Simulation summary

rhombohedral perovskite LaNiO₃, pH: 7 by a Pourbaix diagram (r2SCAN, with tabulated energies of ions and oxides) → energy above the Pourbaix hull at pH = 7 and E = 1.23 V 0.13 eV/atom, fraction of atoms, not counting oxygen and hydrogen, that pass into solution or the gas phase at pH 7 and a potential of 1.23 V 100 %, PBR based on oxygen-containing solid products (pH 7, 1.23 V) 0.0
KGd3O2NBr3 [Fmmm] by r2SCAN+rVV10 → atomic volume 23.6 Å^3/atom
Mo5As2P4 [P-6m2] by DFT-r2SCAN → E_form -0.56 eV/atom
monoclinic PdTi₅Si₁₂O₃₆ [C2, no. 5] by r2SCANh → theoretical SOC-corrected band gap 3.22 eV, mass density 3.37 g/cc, energy above the convex hull of competing phases 46 meV/atom
tetragonal Y₂W₅O₂ [I4/mmm, no. 139] by r2SCAN+rVV10 → magnetic moment 0.00 μ_B/atom
monoclinic Mg₆FeRh₃B₂₀ [Pm, no. 6], (21-2) face by DFT-r2SCAN → surface formation energy 1.73 J m⁻²
NaNi3O6 [C2/m] by r2SCAN+U+rVV10, with faces that a learned potential relaxed and DFT didn't → formation energy of a 5 nm nanoparticle from MLIP-relaxed slabs (no DFT relaxation) -0.924 eV/atom
orthorhombic barium metatitanate (BaTiO₃) [Pnma, no. 62] by DFT-r2SCAN → mass density 5.16 g/cc, energy above the convex hull of competing phases 139 meV/atom, cohesive energy (E_coh) 6.32 eV/atom; vs measured: BaTiO3 (tetragonal, P4mm): density 6.016 g/cm³ (powder, X-ray density, XRD Rietveld)
orthorhombic copper(II) metasilicate (CuSiO₃) [Pmma, no. 51] by r2SCAN+rVV10 → atomic volume 11.2 Å^3/atom; vs measured: CuSiO3 (R-3): volume 15.50 Å³/atom (diffraction)
AgCu2TaTe2S2 [Cmm2], interstitial H by r2SCAN, against HSE06's band edges → donor ionisation energy (E_C − E_D) 1.20 eV, acceptor CTL w.r.t. VBM 0.97 eV, deepest defect transition level, from the nearer of the VBM and CBM 0.91 eV, defect formation energy of interstitial hydrogen in the +1 charge state for E_F at the top of the valence band 1.32 eV
TlZn8Co15S32 [R-3m] by DFT-r2SCAN → mass density 4.86 g/cc, energy above the convex hull of competing phases 33 meV/atom, cohesive energy (E_coh) 3.81 eV/atom
monoclinic Sc₃IrV₄O₁₆ [C2/m, no. 12] by r2SCAN+U → atomic volume 12.8 Å^3/atom